Calculated properties

[PET-OMat-S (machine-learned potential)] Zr3CrAl2C2 [P3m1]: cell volume per atom = 15.8 Å3/atom
[r²SCAN] VIn4 [Im-3m]: cell volume per atom = 25.3 Å3/atom
[SOGGA11] WNi7 [P-6m2], +1.5% uniaxial deformation along [1-100]: cell volume per atom = 12.2 Å3/atom
[LDA] FeCo2In [P4/mmm]: cell volume per atom = 12.3 Å3/atom; vs lab value: FeCo2In (Fm-3m): volume = 11.67 Å³/atom (diffraction)